{"formula": "VNb3Te8", "sg": "P-6m2", "case": "double counting: fixed, kelvin: 600", "xc": "r²SCAN+DMFT at 600 K with a fixed double counting, paramagnetic", "paramagnet's gap by DMFT [eV]": 0.0, "mass enhancement by DMFT": 1.41, "electronic heat capacity coefficient γ by DMFT, per formula unit [mJ/(mol K²)]": 49.4, "paramagnet's largest lasting local moment along one axis by DMFT [μB]": 0.83, "largest instantaneous local moment along one axis by DMFT [μB]": 1.99}
{"formula": "pyrochlore Mn2Y2O7", "xc": "r²SCAN+U+rVV10", "shear modulus [GPa]": 123, "Young's modulus [GPa]": 308}
{"formula": "Cu2BeGeSe4", "sg": "I-42m", "xc": "HSE06+D3", "volume [Å³ per atom]": 19.5}
{"formula": "V36C24N", "sg": "Pmm2", "case": "no spin", "xc": "DFT (r2SCAN)", "density [g/cm³]": 6.01, "cohesive energy [eV/atom]": 6.38, "states at Fermi level [per eV per atom]": 0.446}
{"formula": "Lu5Si3N", "sg": "P63/mcm", "xc": "DFT (r2SCAN)", "formation energy [eV per atom]": -1.06}
{"formula": "Sr2PoO", "sg": "P4/nmm", "xc": "DFT (r2SCAN)", "formation energy [eV per atom]": -2.39}
{"formula": "Cu4ZnAl5", "sg": "P-3m1", "xc": "DFT (r2SCAN)", "density [g/cm³]": 5.22, "energy above competing phases [meV/atom]": 19, "cohesive energy [eV/atom]": 3.70, "states at Fermi level [per eV per atom]": 0.25}
{"formula": "NaTmTe2", "sg": "R-3m", "xc": "the Hubbard-I limit (on PBEsol, with multiplets scaled to measurement)", "f ion's valence in the Hubbard-I limit": 3, "energy to bring an electron from the filled bands into the f shell, in the Hubbard-I limit [eV]": 2.2}
{"formula": "HgIBr", "sg": "Cmc21", "case": "(111) surface", "xc": "r²SCAN+rVV10", "surface energy [J/m²]": 0.16}
{"formula": "CaFe3O5", "sg": "Cmcm", "xc": "hybrid DFT (HSE06)", "theoretical band gap [eV]": 0.49}
{"formula": "TaPt6Zn", "sg": "Fm-3m", "xc": "DFT (r2SCAN)", "formation energy [eV per atom]": -0.60}
{"formula": "Sr2CaRh", "sg": "Pnma", "xc": "DFT (r2SCAN)", "density [g/cm³]": 3.83, "energy above competing phases [meV/atom]": 24, "cohesive energy [eV/atom]": 2.99, "states at Fermi level [per eV per atom]": 0.54}
{"formula": "NbNaS2", "sg": "P63/mmc", "xc": "r²SCAN+rVV10", "density [g/cm³]": 4.23, "energy above competing phases [meV/atom]": -61, "cohesive energy [eV/atom]": 4.96}
{"formula": "Fe7Ga3", "sg": "R-3m", "case": "elements: metals", "xc": "DFT (r2SCAN)", "energy of the cheapest swap of two unlike atoms [eV]": -0.39}
{"formula": "Zn2Mo3N", "sg": "P4132", "case": "(221)-oriented surface", "xc": "r²SCAN+rVV10", "surface energy [J/m²]": 2.53}
{"formula": "MgNa2GeO4", "sg": "I-4", "xc": "hybrid DFT (HSE06)", "formation energy [eV per atom]": -2.07}
{"formula": "Hf7AlSr8N16", "sg": "C2/m", "xc": "r²SCANh", "magnetic moment [μB per atom]": 0.00}
{"formula": "Y2Cu2Sn", "sg": "P4/mbm", "xc": "r²SCAN, from the Fermi surface", "mean plasma frequency [eV]": 3.93}
{"formula": "Hf2Ge", "sg": "I4/mcm", "case": "(112) surface", "xc": "DFT (r2SCAN)", "remark": "on (112), next to Hf", "barrier to splitting adsorbed H2O in r2SCAN [eV]": 0.24, "energy of H2O's fragments side by side in r2SCAN [eV]": -3.49, "transition-state energy for splitting H2O in r2SCAN [eV]": -0.993}
{"formula": "hexagonal close-packed technetium", "xc": "DFT (r2SCAN)", "volume [Å³ per atom]": 14.2, "observed": "volume = 14.30 Å³/atom (diffraction)"}
{"formula": "InPtMg", "sg": "Pnma", "case": "(102)-oriented surface", "xc": "DFT (r2SCAN)", "surface energy [J/m²]": 1.09}
{"formula": "MoScO4", "sg": "Pbcn", "xc": "DFT (r2SCAN)", "density [g/cm³]": 4.94, "energy above competing phases [meV/atom]": 49, "cohesive energy [eV/atom]": 6.30}
{"formula": "SnSr2Se4", "sg": "Ama2", "xc": "evGW0", "theoretical band gap [eV]": 3.53}
{"formula": "Ga2NiCo", "sg": "P4/mmm", "case": "(110)-oriented surface", "xc": "DFT (r2SCAN)", "surface energy [J/m²]": 1.40}
{"formula": "HfSrGeO5", "sg": "C2/c", "case": "vanadium at the Sr position", "xc": "the study of a defect in HSE06 (with r²SCAN's lattice and size correction)", "defect's donor level by HSE06, below the conduction-band bottom [eV]": 2.66, "defect's acceptor level by HSE06, above the valence-band top [eV]": 4.83, "defect's deepest level by HSE06, from the nearer band edge [eV]": 2.66}
{"formula": "Ce3Os2Ge7", "sg": "Cmmm", "xc": "DFT (r2SCAN)", "largest atomic moment [μB]": 0.91, "magnetisation [T]": 0.02, "size of the spin polarisation at Fermi level [%]": 12, "lead of parallel spins over the best other order [meV per magnetic atom]": -32}
{"formula": "W3HfCs2O12", "sg": "R-3m", "xc": "DD-RSH-CAM with spin-orbit coupling", "theoretical band gap [eV]": 4.79, "observed": "CsHf0.5W1.5O6 (alloy, Fd-3m): band gap = 3.5 eV (diffuse reflectance)"}
{"formula": "Mg6BaGe2", "sg": "P4/mmm", "case": "N interstitial (N_i)", "xc": "DFT (r2SCAN)", "binding energy of one added N atom [eV]": 1.65, "volume that one added N atom takes up [Å³]": 2.1, "change of the cell's net moment with one N atom added [μB]": 0.00}
{"formula": "MnWB2", "sg": "Amm2", "xc": "DFT (r2SCAN)", "bulk modulus [GPa]": 277}
{"formula": "Zn2MgSb2", "sg": "P-3m1", "case": "no spin", "xc": "r²SCAN+rVV10", "formation energy [eV per atom]": -0.18}
{"formula": "Al4V2Zr", "sg": "I4/mmm", "xc": "DFT (r2SCAN)", "volume [Å³ per atom]": 16.0}
{"formula": "Ti3Ge", "sg": "I-4", "case": "(101) surface", "xc": "DFT (r2SCAN)", "surface energy [J/m²]": 1.89}